W₂Mo₂S₇Se (space group Pm, no. 6) by LDA → calculated band gap 0.82 eV
WMo5 (space group P2/m), -1% uniaxial strain along [100] by GGA-PBEsol → density of states within about 0.2 eV of the Fermi level 0.590 states/eV per atom, uniaxial stress, positive in tension -3.013 GPa
ScNbSe₆, two-dimensional (2D) nanosheet by GGA-PBE (remark: doubtful) → work function 5.56 eV
Al₄TeSeS₂ (space group P3m1, no. 156), P3m1 ordered phase, 12% dissimilar pairs by PET-OMAD-S+D3(BJ) (machine-learned potential) → energy relative to the P3m1 order with 25% unlike pairs -0.413 meV/atom
V₂NbTa₂C₅ (space group Imm2, no. 44) by r²SCAN → calculated band gap 0.00 eV
Pb₆SeS₅ (space group C2/m, no. 12), under biaxial strain of +1.5% in the (010) plane by PET-OMat-S (machine-learned potential) → volume 28.1 Å³/atom
rock-salt SnSe (space group Fm-3m, no. 225) by GGA-PBEsol → volume 26.3 Å³/atom; vs experiment: volume = 27.27 Å³/atom (diffraction)
NbMo₇N₈ (space group P3m1, no. 156), uniaxial [0001] strain of -2% by GGA-PBEsol → volume 9.9 Å³/atom
ZrTiO₄ (space group Pmmm, no. 47), uniaxial [001] strain of +1% by GGA-PBE → volume 12.0 Å³/atom
CuVS₂ (space group P-3m1, no. 164) by LDA (remark: not the ground state) → density of states within about 0.2 eV of the Fermi level 1.023 states/eV per atom, mean Fermi velocity 1.368 10⁵ m/s, spin polarisation near the Fermi level 81.27 %, largest spin moment on one atom 1.772 μB
ScTaO₄ (space group P-1, no. 2), uniaxial [100] strain of +0.5% by GGA-PBEsol → longest distance from Sc to its first shell of neighbours 2.226 Å, mean transverse strain -0.128 %
BaSrHf₂O₆ (space group P4/nbm, no. 125) by GGA-PBE → energy relative to the I-42m order -0.957 meV/atom
NaLiClBr (space group R3m, no. 160), under 1 GPa pressure by LAK → volume 20.6 Å³/atom
InGaO₃ (space group R32, no. 155), under biaxial strain of +1.2% in the (0001) plane by GGA-PBE → mean electron mass 0.15 m_e
cubic KNbO₃, under biaxial strain of +0.75% in the (001) plane by HSE06@PBE (remark: doubtful: a single step from semilocal orbitals may not be sound here) → calculated smallest direct gap 4.024 eV
Cs₃ZnBr₅ (space group I4/mcm, no. 140) by HSE06@PBE → calculated band gap 4.92 eV
TiHfCN (space group R3m, no. 160) by GGA-PBEsol → density of states within about 0.2 eV of the Fermi level 0.296 states/eV per atom, mean Fermi velocity 6.667 10⁵ m/s, Drude plasma energy (mean over directions) 6.151 eV, Drude plasma energy (in the basal plane) 6.104 eV, Drude plasma energy (along c) 6.242 eV, resistivity times mean free path, ρλ (mean over directions) 9.613 10⁻¹⁶ Ω m²
Ni₂AuSb (space group Fm-3m, no. 225) by SCAN → density of states within about 0.2 eV of the Fermi level 0.583 states/eV per atom, mean Fermi velocity 5.725 10⁵ m/s
HfV₃N₄ (space group P4/mmm, no. 123) by optB88-vdW → density of states within about 0.2 eV of the Fermi level 0.838 states/eV per atom
Sc₃GaN₄ (space group R-3m, no. 166), uniaxial [11-20] strain of +2.25%, laterally clamped by PET-OMat-S+D3(BJ) (machine-learned potential) → energy relative to the unstrained cell 6.649 meV/atom, uniaxial stress, positive in tension 8.582 GPa
HfS₂ (space group P6₃/mmc, no. 194) by rev-vdW-DF2 → lowest optical phonon at the zone centre (negative if imaginary) 19.53 cm⁻¹
BaAl₂TiO₆ (space group P4/mmm, no. 123) by LDA → mean electron mass 0.88 m_e
SiSn (space group Pm-3m, no. 221) by PW91 → energy of formation 0.50 eV/atom
HfSnS4 (space group P-4m2), at 3 GPa by MACE-MPA-0 (machine-learned potential) → volume 20.9 Å³/atom